GGA-PBEsol run on rocksalt titanium nitride in Fm-3m finished: density of states within about 0.2 eV of the Fermi energy = 0.405 states/eV per atom, ⟨vF⟩ = 7.285 10⁵ m/s, arithmetic mean of the Voigt and Reuss shear moduli = 198.8 GPa, E_Hill = 489.7 GPa, second-order elastic constant C11 = 644.5 GPa, second-order elastic constant C12 = 134.2 GPa [expt.: shear modulus 192 GPa (cubic), Young's modulus 450 GPa (298 K), C11 625 GPa (cubic), C12 165 GPa (cubic)]
SevenNet-l3i5 (machine-learned potential) run on hexagonal In2GaAlO6 in P-6m2, at 2 GPa finished: lowest optical phonon frequency at Γ (imaginary shown as negative) = 86.25 1/cm
GGA-PBEsol run on trigonal MgCdS2 in P3m1 (remark: without LO-TO splitting) finished: highest Γ-point phonon frequency = 328 1/cm
GFN1-xTB (tight binding) run on monoclinic B2NP in Cm finished: mean atomic volume = 9.8 A^3/atom
r2SCAN+rVV10 run on VSn2 in P6422, +3.6% uniaxial strain along [0001] finished: magnetization M = 0.33 Bohr magnetons per atom
MACE-MPA-0 (machine-learned potential) run on α-nickel(II) sulfide in P6_3/mmc, +3.6% biaxial strain in the (0001) plane, other dimensions held (remark: without LO-TO splitting) finished: highest Γ-point phonon frequency = 239 1/cm [expt.: unstrained NiS (R3m): highest zone-centre phonon 370 cm⁻¹ (Raman)]
r²SCAN run on tetragonal SnSi4Ge5 in I-4 finished: ΔHf = 0.03 eV/atom
WC run on tantalum disulfide (TaS2), freestanding sheet, +4% biaxial strain in its plane (remark: doubtful) finished: E(ε) − E(0) = 35.39 meV atom⁻¹
GGA-PBEsol run on tetragonal GeBiSbSe4 in I-4m2 finished: ΔHf = -0.20 eV/atom
PET-OMAD-S+D3(BJ) (machine-learned potential) run on rhombohedral Mg2Zn5O7 in R3m, at 8 GPa finished: mean atomic volume = 11.0 A^3/atom
GGA-PBE run on rhombohedral InAl3P4 in R3m, +1.5% biaxial strain in the (10-10) plane finished: c = 39.55 Å, theoretical density = 2.936 g/cm³, nearest-neighbor distance averaged over all atoms = 2.419 Å, shortest center-to-vertex distance in the In coordination polyhedron = 2.513 Å, maximum distance from In to its first-shell neighbors = 2.602 Å, perpendicular strain ε⊥ along the (10-10) normal = -0.972 %
r²SCAN run on wurtzite AlN in P63mc finished: calculated Eg (direct) = 4.907 eV [expt.: band gap 6.2 eV (2H, direct)]